First-principles data

We ran PBEsol on SrAg2GeS4 in Pmn21 and found that its volume is 23.5 Å³ per atom.
When a palladium-on-rhodium substitution (Pd_{Rh}) in Ti2Rh in I4/mmm (1 out of 9) is calculated with PBEsol (remark: doubtful), the substitution energy is 0.64 eV.
When a neutral missing selenium atom (v_{Se}) (site 1 of 2) in Cd3ZnSe2Te2 in R3m (32-atom cell, μ_i = μ_i(pure element)) is calculated with r2SCAN+D4, the formation energy is 3.30 eV.
We ran BEEF-vdW on an arsenic-on-silicon substitution (As_{Si}) (6-fold site) in TiTaSi in P31m (1 out of 9) (remark: doubtful: the average over energy may be far from the value at the Fermi level itself, and can even change the other way) and found that its density of states within about 0.4 eV of the Fermi level is 0.832 states/eV per atom.
We ran PBEsol on MgLa2Ni4Sb3 in P-4m2 and found that its density of states within about 0.4 eV of the Fermi level is 0.577 states/eV per atom.
We ran r2SCAN on Mg6Sc6ZrTi2 in Fmmm and found that its mean distance from Ti to its 12 nearest neighbours is 3.117 Å.
We ran HSE06 on the (010) surface plane of Nb3As2P in Imm2 (15.2 Å thick layer) (remark: doubtful: it includes the strain energy of another functional's geometry) and found that its surface energy is 2.79 J/m².
We ran SevenNet-0 (machine-learned potential) on V2Pd5Au in I4/mmm (remark: not the ground state) and found that its shear modulus (Hill average) is 55.93 GPa, its Young's modulus (Hill average) is 150.6 GPa, its highest zone-centre vibration of the computed cell is 217.1 cm⁻¹, its energy of mixing from VPd3 and VAu3 in the Pm-3m structure is -9.990 meV/atom, its Poisson's ratio (Hill average) is 0.346 and its longitudinal speed of sound in a polycrystal is 4.590 km/s.
When Sr3Cu2Sn7 in P2/m is calculated with optB88-vdW, the density of states within about 0.4 eV of the Fermi level is 0.416 states/eV per atom.
When the (010) surface of SrLaGa2 in P21/m (8.7 Å film) is calculated with PBEsol, the work function is 2.92 eV.
When a gallium-on-zinc substitution (Ga_{Zn}) in Mg2ZnS2Se in Cmc21 (1 out of 8) is calculated with PBEsol (remark: doubtful), the net spin moment of the cell is 0.499 μB and the largest spin moment on one atom is 0.122 μB.
We ran SCAN+rVV10 on the (010) surface of TiCu2 in Cmcm (11.3 Å film) (remark: doubtful: it includes the strain energy of another functional's geometry) and found that its surface energy is 1.97 J/m².
When the (010) surface plane of Bi5Sb7 in Cm (6.6 Å thick layer) is calculated with HSE06, the theoretical band gap is 0.43 eV.
We ran r2SCAN on pyrite-type PdN2 and found that its theoretical gap between filled and empty levels is 0.060 eV.
When Li2HgSiSe4 in I-42m is calculated with PBEsol, the formation energy is -0.71 eV per atom.
We ran r2SCAN+D3(BJ) on Hf2ZrTiAsS7 in P1 (middle pair) and found that its lattice constant a is 7.205 Å, its lattice constant b is 7.157 Å, its lattice constant c is 12.01 Å and its shortest distance between the two As atoms is 3.852 Å.
When a neutral missing aluminum atom (v_{Al}) (site 3 of 3) in RuCo2Ni3Al6 in I4mm (24-atom cell, μ_i = μ_i(pure element)) is calculated with LDA (remark: doubtful: it includes the strain energy of another functional's geometry), the formation energy is 3.33 eV.
We ran DD-r2SCANH on ZnPS3 in R-3 and found that its theoretical widest gap near the Fermi level is 3.703 eV and its theoretical gap between filled and empty levels is 3.703 eV. In experiments on ZnPS3 (C2/m), the band gap is 3.5 eV.
When a phosphorus-on-bismuth substitution (P_{Bi}) in Sr2Ca2SbBiO in I4mm (1 out of 5) is calculated with BEEF-vdW (remark: doubtful: it includes the strain energy of another functional's geometry), the substitution energy is -0.41 eV.
We ran r2SCAN+rVV10 on N substituting for O in CuAuO2 in P63/mmc (1 in 16) (remark: doubtful: it includes the strain energy of another functional's geometry) and found that its substitution energy is 3.14 eV.
We ran rev-vdW-DF2 on Zr2Pt2Se7Te in P3m1 and found that its density of states within about 0.4 eV of the Fermi level is 0.295 states/eV per atom.
We ran r2SCAN on the (001) surface plane of Au2Ag in I4/mmm (6.1 Å thick layer) and found that its density of states within about 0.2 eV of the Fermi level is 0.316 states/eV per atom.
When a neutral missing indium atom (v_{In}) in RuIn2BiO8 in Cmmm (24-atom simulation cell) is calculated with r2SCAN, the density of states within about 0.4 eV of the Fermi level is 0.223 states/eV per atom, the spin polarisation near the Fermi level is -7.28 %, the net spin moment of the cell is 0.957 μB and the largest spin moment on one atom is 0.351 μB.
When a neutral missing lanthanum atom (v_{La}) in LaAg5 in F-43m (24-atom simulation cell) is calculated with HSE06, the density of states within about 0.4 eV of the Fermi level is 0.421 states/eV per atom.
We ran PBEsol on a neutral missing sulfur atom (Va_{S}) (site 1 of 3) in a sheet of AgP2VS6 (20-atom simulation cell) (remark: not the ground state) and found that its work function is 5.35 eV.
We ran SCAN+rVV10 on a neutral missing indium atom (v_{In}) (site 5 of 7) in In7GaSe7S in Pm (32-atom cell, μ_i = μ_i(pure element)) (remark: doubtful: it includes the strain energy of another functional's geometry) and found that its formation energy is 2.91 eV.
When the (10-10) surface of Ba2Al in P-62m (22.7 Å film) is calculated with r2SCAN, the work function is 2.03 eV.
When a neutral H interstitial in Hf3Rh2Al3 in P-62m (24-atom cell) is calculated with HSE06, the density of states within about 0.4 eV of the Fermi level is 0.324 states/eV per atom.
We ran SOGGA on Y4N3 in I4/mmm and found that its density of states within about 0.2 eV of the Fermi level is 0.355 states/eV per atom.
When the (010) surface plane of V2Rh3 in Immm (3.6 Å thick layer) is calculated with PBEsol, the mean distance to the nearest neighbour is 2.275 Å and the distance between the film's outermost nuclei is 3.134 Å.
We ran MACE-MPA-0 (machine-learned potential) on CaPbTe2 in P4/mmm and found that its volume is 34.4 Å³ per atom.
We ran BEEF-vdW on a scandium-on-tungsten substitution (Sc_{W}) in hexagonal WC in P-6m2 (1 out of 18) and found that its density of states within about 0.4 eV of the Fermi level is 0.317 states/eV per atom.